First-principles data

Formula, Symmetry, Case, Theory, Remark, Highest zone-center phonon frequency [cm⁻¹], experiment
ordered InP0.25As0.25Sb0.5, "Pmm2, orthorhombic", "biaxial ε∥ = -0.5%, (001) plane", DFT (r2SCAN), without LO-TO splitting, 286, -
In3Al2AsSb4, R3m, -, DFT (PBEsol), without LO-TO splitting, 343, -
ZnBa2Te2F2, "P-4m2, tetragonal", -, hybrid DFT (HSE06), without LO-TO splitting, 256, -
Ba3GeO, Pm-3m, -, MACE-MPA-0 (machine-learned potential), without LO-TO splitting, 160, -
CaRuO4, I41/a, -0.5% biaxial strain in the (001) plane, DFT (r2SCAN), without LO-TO splitting, 837, -
ordered LaAlTe0.5Se1.5, "Pm, monoclinic", -, PET-OMAD-S (machine-learned potential), without LO-TO splitting, 318, -
HfTiSb, "I4mm, tetragonal", -, DFT (PBEsol), without LO-TO splitting, 211, -
Ni5Si, Cmmm, -, MACE-MPA-0 (machine-learned potential), without LO-TO splitting, 286, -
hexagonal diamond Si, P63/mmc, "+1% uniaxial strain along [0001], other dimensions held", PET-MAD-S 1.6 (machine-learned potential), without LO-TO splitting, 503, "unstrained Si (4-layer polytype, P63/mmc): highest zone-centre phonon = 516 cm⁻¹ (powder, Raman at room temperature)"
Cu2AlIr, "P4mm, tetragonal", -, PET-OMat-S (machine-learned potential), without LO-TO splitting, 336, -
ordered Zn0.2Cd0.8S0.4Se0.6, "R3m, rhombohedral", "biaxial ε∥ = -2%, (0001) plane", PET-OMAD-S (machine-learned potential), without LO-TO splitting, 300, -
ordered Mg0.25Cd0.25Zn0.5Se0.5S0.5, "C2, monoclinic", "biaxial ε∥ = -2.25%, (001) plane", MACE-MPA-0 (machine-learned potential), without LO-TO splitting, 333, -
ordered AlSi0.25Ge0.75P, "Cm, monoclinic", -, DFT (r2SCAN), without LO-TO splitting, 442, -
PdAuZrMg, "F-43m, cubic", -, hybrid DFT (HSE06), without LO-TO splitting, 249, -
Sc2CuLiS4, "I-42m, tetragonal", lattice fixed to that of LiCuSc2Se4, SevenNet-0 (machine-learned potential), without LO-TO splitting, 288, -
CoKO2, "P4/nmm, tetragonal", "biaxial ε∥ = -1%, (001) plane", PET-OMat-S (machine-learned potential), not the ground state; without LO-TO splitting, 741, -
SnLa4Se3, "I4/mmm, tetragonal", "+1.6% [100] uniaxial strain, lateral dimensions fixed", DFT (r2SCAN), without LO-TO splitting, 172, -
ordered Al0.5In0.5P0.25As0.25Sb0.5, "Fmm2, orthorhombic", uniaxially strained by -2% along [100], hybrid DFT (HSE06), without LO-TO splitting, 380, -
Au5SiP, "P4/mmm, tetragonal", -, MACE-MPA-0 (machine-learned potential), without LO-TO splitting, 161, -
MgBaB2O5, "C2, monoclinic", "biaxial ε∥ = +0.5%, (100) plane", DFT (r2SCAN), without LO-TO splitting, 1374, -
InGa3AsBi3, "Amm2, orthorhombic", -, GAM, without LO-TO splitting, 183, -
InHgRbBr6, "P312, trigonal", -, PET-OMat-S+D3(BJ) (machine-learned potential), without LO-TO splitting, 176, -
Al2Cu2Pd2TiNb, "P-4m2, tetragonal", -, PET-MAD-S 1.6 (machine-learned potential), without LO-TO splitting, 315, -
PdY, "Cmcm, orthorhombic", -, WC, without LO-TO splitting, 175, -